Calculated properties

At the r²SCAN+U level, MgFe4O5 (space group P-1) shows a calculated density of 5.41 g cm⁻³.
According to r2SCAN, Co1 Hf1 N3 Y1 (space group Pmmn, orthorhombic) has a formation enthalpy of -1.36 eV/atom.
According to r2SCAN, La2 Nb1 O5 (space group P4mm, tetragonal) has a magnetic moment per atom of 0.00 μB per atom.
At the r2SCAN level, the (110) surface of TiCrMnC (space group P4/nmm) shows a vacuum work function of 4.49 eV.
At the r²SCANh level, silver gallium oxide (space group I-42d, tetragonal) shows an atomic volume of 13.5 Å³ per atom. When AgGaO2 (Pna21) is measured, the volume is 13.59 Å³/atom (293 K, diffraction).
At the r2SCAN level, NaFeCr4S8 (space group F-43m) shows an atomic volume of 18.7 Å³ per atom.
At the HSE06 level, Fe3 Ga1 O6 (space group P3, trigonal) shows a formation enthalpy of -1.79 eV/atom.
At the r2SCAN level, Si1 Zr6 (space group P4/nbm, tetragonal) shows a magnetic moment per atom of 0.00 μB per atom.
According to r2SCAN, molybdenum monoxide (space group I41/amd, tetragonal) has a computed band gap of 0.00 eV.
According to r²SCAN+U, Fe2MoO6 (space group P2/c) has a formation enthalpy of -1.71 eV/atom.
At the HSE06 level, Br1 F2 Na1 (space group R-3m, rhombohedral) shows a computed direct band gap of 3.21 eV and a computed band gap including spin-orbit coupling of 2.98 eV.
At the HSE06 level, calcite-type sodium nitrate shows a computed direct band gap of 5.45 eV.